First-principles data

We ran PET-OMat-S (machine-learned potential) on Y2ZrAg3 in P-3m1 and found that its bulk modulus is 72 GPa. We ran GGA-PBEsol on orthorhombic CsAuZnTe2 in No. 67 and found that its formation energy is -0.54 eV/atom. When orthorhombic KVBr5Cl in No. 44 is calculated with HSE06 (remark: doubtful: the cell and its end members may not have kept one structure), the energy of mixing from KVCl6 and KVBr6 in the F-43m structure is 0.833 meV/atom. When hexagonal NbAu2 in No. 191 (P = 8 GPa) is calculated with LAK, the volume is 17.3 Å³/atom. As measured, NbAu2 (P6/mmm) at ambient pressure has a volume of 16.69 Å³/atom (diffraction). When orthorhombic RaAg2Cl6 in No. 71 is calculated with HSEsol (remark: doubtful: it relaxed to a cell whose proportions differ from the given one's by over 8%), the density of states within about 0.2 eV of the Fermi level is 0.150 states/eV per atom. We ran r²SCAN on monoclinic ordered Zn0.6Cd0.4S0.4Te0.6 in No. 8 and found that its hole mass (harmonic mean over directions) is 0.398 m_e, its highest zone-centre vibration of the computed cell is 295.9 cm⁻¹ and its energy of mixing from Cd5S2Te3 and Zn5S2Te3 in the Imm2 structure is 4.377 meV/atom. When WC-type NbN in No. 187 (sheared by +1.5% between the [11-20] and [1-100] axes) is calculated with HSE06, the computed band gap is 0.00 eV. In experiments on unstrained NbN (δ, cubic, Fm-3m), the band gap is 0 eV (a metal, no gap). We ran OFR2 on C15 TiCr2 ((001) biaxial strain, ε = +1.5%) and found that its volume is 13.1 Å³/atom. In experiments on unstrained TiCr2 (P63/mmc), the volume is 14.05 Å³/atom (diffraction). We ran TPSS on tetragonal LiSr2NSe in No. 123 (remark: doubtful: the gap is so narrow that the bands may be inverted) and found that its hole mass (harmonic mean over directions) is 0.800 m_e. We ran HSE06 on cubic NaKHgTe in No. 216 and found that its computed smallest direct gap is 1.890 eV. When monoclinic ordered GaAlTe1.5S1.5 in No. 8 is calculated with HSE06, the computed band gap is 1.67 eV. We ran PET-OMat-S (machine-learned potential) on cubic Nb2VW in No. 225 and found that its volume is 16.6 Å³/atom. When tetragonal ordered Zr0.5Ti0.5AgSi2 in No. 99 is calculated with BLYP, the density of states within about 0.2 eV of the Fermi level is 0.485 states/eV per atom. We ran HSE06 on hexagonal Sc2ZrAl6 in No. 191 and found that its density of states within about 0.2 eV of the Fermi level is 0.279 states/eV per atom. We ran SG4 on tetragonal CdSnSb2 in No. 122 ((100) biaxial strain, ε = +2.4%) and found that its energy relative to the unstrained cell is 5.636 meV/atom and its mean in-plane stress, positive in tension is 1.124 GPa. We ran GGA-PBEsol on orthorhombic PdPtGeSi in No. 26 (lattice parameters set to CoPtGeSi values) and found that its electron-phonon coupling constant λ is 0.285 and its electrons' mean free path at 300 K is 11.29 nm.